{"compound": "cubic SrTiO3", "space_group": "Pm-3m", "system": "+2.4% biaxial strain in the (111) plane", "method": "GW (G₀W₀@r2SCAN)", "computed direct band gap [eV]": 3.518, "expt.": "unstrained SrTiO3 (cubic perovskite, Pm-3m): smallest direct gap 3.75 eV (Γ-Γ)"}
{"compound": "hexagonal Kr (krypton)", "space_group": "P63/mmc", "system": "under 8 GPa", "method": "LDA (VWN)", "computed band gap [eV]": 7.22, "expt.": "Kr (solid, Fm-3m) at ambient pressure: band gap 11.6 eV (single crystal)"}
{"compound": "La2NdAg", "space_group": "I4/mmm", "method": "PET-OMat-S (machine-learned potential)", "remark": "without LO-TO splitting", "highest optical phonon frequency at Γ [cm^-1]": 101}
{"compound": "γ-iron disilicide", "system": "under biaxial strain of +1.5% in the (111) plane", "method": "MACE-MPA-0 (machine-learned potential)", "elastic strain energy [meV/atom]": 3.802, "average in-plane stress (tensile positive) [GPa]": 3.142}
{"compound": "alpha-sodium monouranate", "system": "+4.5% [010]/[100] shear strain", "method": "GGA-PBEsol", "min. optical phonon freq. at Γ (imag. as negative) [cm^-1]": 55.63, "one-third of the trace of the high-frequency dielectric tensor": 3.837, "n_avg (long-wavelength limit, mean over directions)": 1.959}
{"compound": "trigonal RbLiPtF6", "space_group": "P312", "method": "SevenNet-0 (machine-learned potential)", "isotropic shear modulus μ (Hill approximation) [GPa]": 10.82, "E_Hill [GPa]": 28.49, "elastic stiffness constant C11 [GPa]": 43.68, "elastic stiffness constant C12 [GPa]": 22.83, "elastic stiffness constant C13 [GPa]": 16.31, "elastic stiffness constant C33 [GPa]": 37.58}
{"compound": "Hf2N2Se", "space_group": "P63/mmc", "system": "-1.6% biaxial strain in the (0001) plane", "method": "mBJ", "electron effective mass [m0]": 0.43}
{"compound": "W2MoCo3", "space_group": "Pmm2", "method": "GGA-PBEsol", "ΔEf [eV/atom]": 0.12}
{"compound": "monoclinic C22H8NiO6S12", "space_group": "P21/c", "method": "DFT-LDA", "computed direct band gap [eV]": 0.648}
{"compound": "hexagonal Sc3YN2", "space_group": "P63/mmc", "system": "under biaxial strain of -2.4% in the (0001) plane", "method": "r2SCAN meta-GGA", "a-axis lattice constant [Å]": 3.167, "length of lattice vector c [Å]": 22.44, "D_calc [g/cm3]": 4.290, "average nearest-neighbor distance ⟨dNN⟩ [Å]": 2.361, "distance from nitrogen to the closest atom in its first coordination shell [Å]": 2.183, "d_max from N to its first coordination shell [Å]": 2.269}
{"compound": "trigonal Co2PtNi3", "space_group": "P3m1", "system": "under biaxial strain of -2.4% in the (0001) plane", "method": "WC", "DOS near EF (about ±0.2 eV) [states/eV per atom]": 1.166, "near-EF spin polarization [%]": -70.34, "maximum spin magnetic moment on a single atom [Bohr magnetons]": 1.762, "elastic strain energy [meV/atom]": 22.77, "average in-plane stress (tensile positive) [GPa]": -13.62}
{"compound": "cubic Sr2ScAuO6", "space_group": "Fm-3m", "method": "SCAN", "volume [Å3/atom]": 12.9}
{"compound": "orthorhombic Al4CO4 (aluminum tetraoxycarbide)", "space_group": "Cmc21", "system": "under biaxial strain of +1% in the (001) plane", "method": "HSE06 hybrid DFT", "remark": "doubtful", "hole conductivity effective mass (directional harmonic mean) [m0]": 5.508}
{"compound": "rhombohedral MnAl2TiO6", "space_group": "R3", "method": "GGA-PBEsol", "remark": "not the ground state; without LO-TO splitting", "highest optical phonon frequency at Γ [cm^-1]": 686}
{"compound": "tetragonal CH4N2Se", "space_group": "P4/nmm", "system": "under 1 GPa", "method": "PBEsol+D3(BJ)", "electron effective mass [m0]": 0.77}
{"compound": "NbMoW2Ru4Co8", "space_group": "I4mm", "method": "DFT-LDA", "computed band gap [eV]": 0.00}
{"compound": "AuZn5", "space_group": "F-43m", "method": "GGA-PBEsol", "remark": "doubtful: two programs disagree under PBEsol", "refractive index at a wavelength of 193 nm": 0.552}
{"compound": "monoclinic HfSe3 (hafnium triselenide)", "space_group": "P21/m", "system": "uniaxial [010] strain of -1.5%", "method": "rev-vdW-DF2", "volume [Å3/atom]": 23.1}
{"compound": "C16H22Br6F2Sb2Sn", "space_group": "P-1", "method": "rVV10", "D_calc [g/cm3]": 2.652, "average nearest-neighbor distance ⟨dNN⟩ [Å]": 1.416, "a-axis lattice constant [Å]": 7.751, "b-axis lattice constant [Å]": 9.226, "length of lattice vector c [Å]": 10.55, "Sb-site bond length averaged over the 2 nearest neighbours [Å]": 1.705}
{"compound": "B2 ZnY", "method": "PET-MAD-S 1.6 (machine-learned potential)", "volume [Å3/atom]": 22.7, "expt.": "volume 22.90 Å³/atom (diffraction)"}
{"compound": "orthorhombic NiGe", "space_group": "Pnma", "system": "+2% biaxial strain in the (001) plane", "method": "GGA-PBEsol", "DOS near EF (about ±0.2 eV) [states/eV per atom]": 0.276, "average in-plane stress (tensile positive) [GPa]": 4.368}
{"compound": "monoclinic Co2In", "space_group": "C2/m", "method": "GGA-PBEsol", "Co-site bond length averaged over the 12 nearest neighbours [Å]": 2.639}
{"compound": "C10H16N2O2", "space_group": "P-1", "system": "at 1 GPa", "method": "rVV10", "remark": "doubtful: the cell isn't fully relaxed", "volume [Å3/atom]": 7.6, "expt.": "C10H16N2O2 (P-1) at ambient pressure: volume 8.25 Å³/atom (150 K, diffraction)"}
{"compound": "TiNbV2N4", "space_group": "P4/mmm", "method": "PBEsol+DMFT", "largest persistent d-electron local moment in the paramagnet [Bohr magnetons]": 1.693, "maximum instantaneous local moment of a d shell [Bohr magnetons]": 2.285}
{"compound": "orthorhombic HfV5", "space_group": "Cmmm", "method": "BEEF-vdW", "DOS near EF (about ±0.2 eV) [states/eV per atom]": 1.766}
{"compound": "Cs2RbLaF6", "space_group": "Fm-3m", "method": "HSE06 hybrid DFT", "computed band gap [eV]": 7.63}
{"compound": "orthorhombic Mg2Au2Ga", "space_group": "Immm", "system": "under biaxial strain of +3% in the (010) plane", "method": "GGA-PBEsol", "volume [Å3/atom]": 19.3}
{"compound": "tetragonal Zr3HfCN3", "space_group": "P4/mmm", "method": "PET-OMat-S (machine-learned potential)", "min. optical phonon freq. at Γ (imag. as negative) [cm^-1]": 165.9}
{"compound": "orthorhombic Sn3GaN", "space_group": "Cmcm", "method": "r2SCAN meta-GGA", "volume [Å3/atom]": 20.7}
{"compound": "monoclinic TiMo4", "space_group": "C2/m", "system": "under biaxial strain of +2% in the (010) plane", "method": "EAM (force field)", "elastic strain energy [meV/atom]": 14.35, "average in-plane stress (tensile positive) [GPa]": 6.927}
{"compound": "Sc4AsTeSeS", "space_group": "Imma", "system": "Imma order with 50% unlike pairs", "method": "HSE06 hybrid DFT", "computed band gap [eV]": 0.00}
{"compound": "orthorhombic Tl2PdSe2", "space_group": "Immm", "method": "PET-OMAD-S (machine-learned potential)", "remark": "without LO-TO splitting", "highest optical phonon frequency at Γ [cm^-1]": 230}